Compound, Space group, Theory, Remark, V/N [Å³/atom], lab value
Fe2 H2 Ti1 Zr1, C2/m, HSE06, "doubtful: the cells may be in different spin or electronic states, so their differences needn't come from the stated change", 10.2, -
In1 Mg1 Pt1, F-43m, r2SCAN, -, 21.0, -
Ag1 V1 Zr1, P4/nmm, r2SCAN, -, 17.8, -
Ag2 Cu1 Sb1 Te4, I-42m, PBEsol, -, 30.3, -
Mo5 Ta2 Ti1, Fmmm, HSE06, -, 16.0, -
Y2CF2, P-3m1, HSE06, -, 14.7, -
In2 Mg1 Sr8, Immm, PBEsol, -, 39.9, -
C1 N2 Zn1, I-42d, HSE06, -, 13.4, "volume 13.16 Å³/atom (293 K, diffraction)"
V2MoWO10, P-4, PET-OMat-S (machine-learned potential), -, 14.9, -
Ag1 Au4 In1, C2/m, r2SCAN, -, 18.1, -
Al1 La4 S2 Sb1, P2/m, HSE06, -, 29.4, -
O2 Sr1 Zn1, Cmcm, optB88-vdW, -, 14.0, O2 Sr1 Zn1 (Pnma): volume 13.90 Å³/atom (diffraction)
BaCu2O2, I41/amd, MACE-MPA-0 (machine-learned potential), -, 16.9, volume 16.48 Å³/atom (diffraction)
Ga1 S1, Amm2, r2SCAN+D3(BJ), -, 21.4, Ga1 S1 (P63/mmc): volume 21.57 Å³/atom (diffraction)
La3 Pt2 Rh1 Sn3, P-62m, PET-MAD-S 1.6 (machine-learned potential), -, 23.7, -
Br1 K3 O1, P4/mbm, SevenNet-0 (machine-learned potential), -, 29.5, -
I4 Mg1 Rb2, I4/mmm, HSE06, -, 44.4, -
Bi1 Co1 S2, C2/m, r2SCAN, -, 19.8, -
Ag1 Au1 La3, Cmcm, HSE06, -, 29.9, -
As1 O8 Sb1 Sr1 Zr1, Cm, r2SCAN+rVV10, -, 15.1, -
Hf3 Pt1 Rh4, P4/mmm, r2SCAN, -, 16.3, -
Ag6 Sb1 Sn1, Pmm2, r2SCAN, -, 19.1, -
Hg2ZnTe3, P3m1, Stillinger-Weber (force field), -, 31.8, -
Cu2 S1 Se2 Si1, Cmc21, PBEsol, -, 19.0, -